Computed values

At the r2SCAN+rVV10 level, rhombohedral Sb2Se3 (remark: without LO-TO splitting) shows a top zone-centre optical mode of 210 1/cm. As measured, Sb2Se3 (orthorhombic Pbnm, Pnma) has a highest zone-centre phonon of 213.3 cm⁻¹ (single crystal, Raman spectroscopy).

According to DFT (r2SCAN), monoclinic La5Pd2O12 (lanthanum palladium oxide) (C2/m, No. 12) (remark: without LO-TO splitting) has a top zone-centre optical mode of 591 1/cm.

According to DFT (r2SCAN), clinoenstatite (MgSiO3) (P21/c) (remark: without LO-TO splitting) has a top zone-centre optical mode of 1151 1/cm. As measured, MgSiO3 (R-3) has a highest zone-centre phonon of 802 cm⁻¹ (powder, 293 K, Raman spectroscopy).

According to r2SCAN+rVV10, hexagonal CaIn2As2 (calcium indium arsenide) (P63/mmc, No. 194) (remark: without LO-TO splitting) has a top zone-centre optical mode of 233 1/cm.